Benchmark for double perovskite LiLa2OsO6

Curie-Weiss temperature: calculated: DFT-r2SCAN -127 K | lab: -154 K (from the magnetic susceptibility, on a polycrystal)